DFT results

rev-vdW-DF2 run on copper hafnium zirconium selenide Cu4HfZrSe6 (space group No. 6), +0.8% [010] uniaxial strain finished: V/N = 22 Å³ per atom
r²SCAN run on HfZr3Co4Pd4In4 (space group No. 215) finished: V/N = 17 Å³ per atom
PET-OMat-S (machine-learned potential) run on Cd2Zn4S5Te (space group No. 143), biaxially strained by -1.5% in the (0001) plane finished: V/N = 23 Å³ per atom
HSE run on CaLi (space group Pm-3m) finished: V/N = 32 Å³ per atom
HSE06+D3 run on C7H8N4S (space group No. 4), external pressure of 2 GPa finished: V/N = 9 Å³ per atom [observed: C7H8N4S (P21) at ambient pressure: volume 10.49 Å³/atom (296 K, diffraction)]
HSE12s+SOC run on Hf2AuNiCu2In2 (space group No. 115) finished: V/N = 17 Å³ per atom
BEEF-vdW run on ruthenium tetroxide (space group No. 15), biaxially strained by -1% in the (001) plane finished: V/N = 18 Å³ per atom
r²SCAN run on Mg2Pt9Ni intermetallic (space group No. 123) finished: V/N = 15 Å³ per atom
r²SCAN run on sodium silver manganese telluride NaAgMnTe2 (space group No. 8), external pressure of 0.5 GPa finished: V/N = 27 Å³ per atom
EAM (force field) run on Ta3MoCo3Al intermetallic (space group No. 187) (remark: doubtful: it relaxed to a cell whose proportions differ from the given one's by over 8%) finished: V/N = 15 Å³ per atom
rVV10 run on PbH3Br (space group No. 36), external pressure of 2.5 GPa finished: V/N = 17 Å³ per atom
r²SCAN run on Fe13Ge3 (space group Pm-3m), +1.5% biaxial strain in the (001) plane (remark: doubtful) finished: V/N = 12 Å³ per atom
HSE run on Ca2TiO3F2 (space group No. 129) finished: V/N = 13 Å³ per atom
PET-OMAD-S (machine-learned potential) run on HfRhGe (space group Pnma) finished: V/N = 16 Å³ per atom
r²SCAN run on Ga2AlB2N5 (space group No. 44) finished: V/N = 9 Å³ per atom
r²SCAN run on AgBC4As4 (space group P-43m) finished: V/N = 31 Å³ per atom